- pyrite-type RuS2 (Pa-3): HSE length of lattice vector a 5.599 Å; vs experiment: a = 5.6 Å (pyrite, 298 K, X-ray diffraction)
- chromium(II) fluoride (No. 14): rev-vdW-DF2 length of lattice vector a 3.639 Å, b-axis lattice constant 4.642 Å, c lattice constant 5.492 Å, angle between the a and c axes 121.04 degrees; vs experiment: a = 3.505 Å (diffraction cell quoted from ICSD 31827, on the paper's own axes)
- KBOC (No. 160): AM05 length of lattice vector a 10.103 Å, c lattice constant 9.023 Å; vs experiment: a = 10.062, c = 8.836 Å (293 K, diffraction)
- γ-germanium nitride (No. 227): AM05 length of lattice vector a 8.220 Å; vs experiment: a = 8.213 Å (powder, X-ray diffraction)
- thorium oxyselenide (No. 129): HSE06+D3 length of lattice vector a 3.980 Å, c lattice constant 6.942 Å; vs experiment: a = 4.038, c = 7.019 Å (PbFCl type, X-ray diffraction)
- V2CAs MAX phase: GGA-PBEsol length of lattice vector a 3.070 Å, c lattice constant 11.292 Å; vs experiment: a = 3.11, c = 11.3 Å (MAX phase)
- Co2TiGa (Fm-3m): optB88-vdW length of lattice vector a 5.820 Å; vs experiment: a = 5.85 Å (Heusler)
- type-II clathrate Na3Si17: optB86b-vdW length of lattice vector a 14.756 Å; vs experiment: a = 14.712 Å (clathrate-II, 300 K, synchrotron powder XRD)
- PrFe4P12 (No. 204): r2SCAN+D3 length of lattice vector a 7.757 Å; vs experiment: a = 7.813 Å (diffraction)
- YNiSi3 (No. 65): r²SCAN length of lattice vector a 3.925 Å, b-axis lattice constant 20.932 Å, c lattice constant 3.955 Å; vs experiment: a = 3.93, b = 21.021, c = 3.96 Å (single crystal, single-crystal X-ray diffraction, on the paper's own axes)
- L21 Ru2VGe: AM05 length of lattice vector a 5.942 Å
- Ti2GeC MAX phase: HSE length of lattice vector a 3.057 Å, c lattice constant 12.944 Å; vs experiment: a = 3.07, c = 12.93 Å (MAX phase)
- LuCo3B2 (No. 191): GGA-PBE length of lattice vector a 4.949 Å, c lattice constant 3.010 Å; vs experiment: a = 4.959, c = 3.035 Å (diffraction)
- selenium dioxide (No. 135): rVV10 length of lattice vector a 8.378 Å, c lattice constant 5.186 Å; vs experiment: a = 8.35, c = 5.05 Å (tetragonal)
- C49 zirconium disilicide: revTPSS length of lattice vector a 3.682 Å, b-axis lattice constant 14.580 Å, c lattice constant 3.661 Å; vs experiment: a = 3.697, b = 14.74, c = 3.666 Å (powder, Debye-Scherrer X-ray diffraction, on the paper's own axes)
- EuPd2Si2 (No. 139): revPBE length of lattice vector a 4.270 Å, c lattice constant 10.055 Å; vs experiment: a = 4.24, c = 9.863 Å (300 K, powder X-ray diffraction)